ordered GaAs0.25P0.75 (space group P-43m) / DFT (PBEsol) / ρ 4.481 g/cm3 / mean distance to the closest neighbouring atom 2.371 Å / lattice constant a 5.491 Å / mean separation ⟨d⟩ between arsenic and its 4 closest neighbors 2.420 Å / mean separation ⟨d⟩ between phosphorus and its 4 closest neighbors 2.364 Å
AlCu (space group Pm-3m) / DFT (PBEsol) / ρ 5.841 g/cm3 / mean distance to the closest neighbouring atom 2.557 Å / lattice constant a 2.952 Å / ⟨d⟩ from the Cu site to its 8 NNs 2.557 Å; vs expt.: AlCu (η, C2/m): density 5.31 g/cm³
TiTaC2 (space group P4/mmm) / DFT (PBEsol) / ρ 10.01 g/cm3 / mean distance to the closest neighbouring atom 2.179 Å / mean separation ⟨d⟩ between tantalum and its 6 closest neighbors 2.189 Å / mean separation ⟨d⟩ between titanium and its 6 closest neighbors 2.189 Å
SnGe4Pb (space group I-4m2) / r2SCAN meta-GGA / ρ 6.151 g/cm3 / mean distance to the closest neighbouring atom 2.573 Å / lattice constant a 4.262 Å / c 18.33 Å / ⟨d⟩ from the Pb site to its 4 NNs 2.703 Å
hcp Mg / DFT (PBEsol) / ρ 1.794 g/cm3 / mean distance to the closest neighbouring atom 3.157 Å / lattice constant a 3.180 Å / c 5.137 Å / ⟨d⟩ from the Mg site to its 12 NNs 3.169 Å; vs expt.: density 1.738 g/cm³ (at STP), a = 3.209, c = 5.21 Å (298 K, phase in as-cast Y-containing Mg-Ni-Cu alloy, XRD Rietveld refinement)
MoTaN2 (space group Imm2) / DFT (PBEsol) / ρ 12.33 g/cm3 / mean distance to the closest neighbouring atom 2.170 Å / lattice constant a 2.902 Å / lattice parameter b 5.675 Å / c 4.987 Å / ⟨d⟩ from the Mo site to its 6 NNs 2.194 Å
famatinite-type In0.25Ga0.75P / DFT (PBEsol) / ρ 4.362 g/cm3 / mean distance to the closest neighbouring atom 2.377 Å / lattice constant a 5.549 Å / c 11.08 Å / ⟨d⟩ from the Ga site to its 4 NNs 2.364 Å
CaGa (space group Cmcm) / DFT (PBEsol) / ρ 3.682 g/cm3 / mean distance to the closest neighbouring atom 2.892 Å / lattice constant a 3.915 Å / lattice parameter b 11.50 Å / c 4.399 Å / ⟨d⟩ from the Ga site to its 2 NNs 2.698 Å; vs expt.: a = 4.193, b = 11.447, c = 4.385 Å (diffraction, on the paper's own axes)
MgZn3Te4 (space group P-43m) / DFT (PBEsol) / ρ 5.184 g/cm3 / mean distance to the closest neighbouring atom 2.656 Å / lattice constant a 6.163 Å / mean separation ⟨d⟩ between zinc and its 4 closest neighbors 2.643 Å / mean separation ⟨d⟩ between magnesium and its 4 closest neighbors 2.750 Å
LiZnGe (space group P63mc) / DFT (PBEsol) / ρ 5.073 g/cm3 / mean distance to the closest neighbouring atom 2.575 Å / lattice constant a 4.240 Å / c 6.094 Å / ⟨d⟩ from the Zn site to its 7 NNs 2.638 Å
Cu2Ca (space group I4/mmm) / DFT (PBEsol) / ρ 5.287 g/cm3 / mean distance to the closest neighbouring atom 2.607 Å / lattice constant a 3.294 Å / c 9.680 Å / ⟨d⟩ from the Ca site to its 10 NNs 3.020 Å
AlBP2 (space group R3m) / DFT (PBEsol) / ρ 2.619 g/cm3 / mean distance to the closest neighbouring atom 2.076 Å / lattice constant a 3.504 Å / c 17.84 Å / mean first-shell distance ⟨R⟩ for the P site 2.133 Å
NbTi2CN2 (space group I4mm) / DFT (PBEsol) / ρ 6.369 g/cm3 / mean distance to the closest neighbouring atom 2.101 Å / lattice constant a 3.037 Å / c 12.93 Å / ⟨d⟩ from the Ti site to its 6 NNs 2.147 Å
rocksalt SrSe / DFT (PBEsol) / ρ 4.652 g/cm3 / mean distance to the closest neighbouring atom 3.098 Å / lattice constant a 6.196 Å / ⟨d⟩ from the Sr site to its 6 NNs 3.098 Å; vs expt.: density 4.54 g/cm³, a = 6.24 Å (NaCl type)
B2 CuPd, +1.2% isotropic strain within the (001) plane / DFT (PBEsol) / ρ 10.81 g/cm3 / mean distance to the closest neighbouring atom 2.570 Å / shortest Cu nearest-neighbour distance 2.570 Å / maximum first-shell Cu–neighbour separation r_max 2.570 Å / perpendicular strain ε⊥ along the (001) normal -1.913 %
antiperovskite InSc3N / DFT (PBEsol) / ρ 5.086 g/cm3 / mean distance to the closest neighbouring atom 2.391 Å / lattice constant a 4.416 Å / ⟨d⟩ from the Sc site to its 2 NNs 2.208 Å; vs expt.: a = 4.45 Å (powder)